compound	symmetry	system	functional	remark	net moment [μB per atom]	expt.
stannite CoCu2SiS4	-	-	DFT-PBE	not the ground state	0.37	-
FeCo	Cmmm	-	AM05	-	2.18	FeCo (CuZn type, Pm-3m): saturation moment per atom = 2.35 μB (0 K, ordered state)
Ni8La3B6	Fmmm	-	DFT-PBE	-	0.00	-
FeLiPO4	I-4	-	DFT-r2SCAN	-	0.57	FeLiPO4 (orthorhombic olivine, Pnma): saturation moment per atom = 0.6286 μB (single crystal, in a saturating field, 5 K, pulsed-field magnetization)
CoMnSr2O6	P4/mmm	-3% axial strain in the [110] direction	DFT-PBEsol	-	0.52	-
ReSnS4	Imma	-	DFT-PBEsol	-	0.00	-
OsRb2Cl3Br3	Fmm2	at the lattice parameters of K2OsCl3Br3	DFT-PBE	-	0.22	-
PbAuNd	P63mc	-	r2SCAN+D3(BJ)	-	1.14	-
Fe2ReSi	Fm-3m	at the lattice parameters of MnFe2Si	DFT-PBEsol	-	0.63	-
Ni4PdPtMn2	Pmmm	-	DFT-PBEsol	-	1.15	-
Fe2BaP2O8	P-1	+1.6% axial strain in the [010] direction	DFT-r2SCAN	-	0.62	-
W2NiLi2O8	P-1	under biaxial strain of -1.5% in the (010) plane	SCAN	-	0.15	-
VHfN2	P-3m1	-	DFT-PBE	-	0.30	-
NiPd2Co	Pmm2	-	optB88-vdW	-	0.79	-
WMnYO6	C2/c	-	DFT-r2SCAN	-	0.44	-
HfVS4	-	sheet, +1.6% uniaxial strain in its plane, at right angles to a shortest lattice vector	DFT-PBEsol	-	0.17	-
CoVFeSi2	Pbcm	-	DFT-PBE	-	0.40	-
SnVS4	-	nanosheet	DFT-HSE06	doubtful: the run may have ended in a false, metastable or unconverged electronic or spin state	0.16	-
Ge2Cr2O5	P-3m1	-	rev-vdW-DF2	-	0.53	-
CrCoP	Pmn21	-	DFT-PBE	-	0.00	-
Ru5Eu2Ge9	I4/mmm	-	PBE+U	-	0.00	-
HgMn2Te3	I-4m2	spin-polarized, FM	HSEsol	-	1.67	-
Ni6PtFe	Fm-3m	under biaxial strain of +2% in the (111) plane	revPBE	-	0.90	-
BaFe2TiO6	P4/mmm	on the lattice of BaFe2ZrO6	DFT-PBEsol	doubtful	0.50	-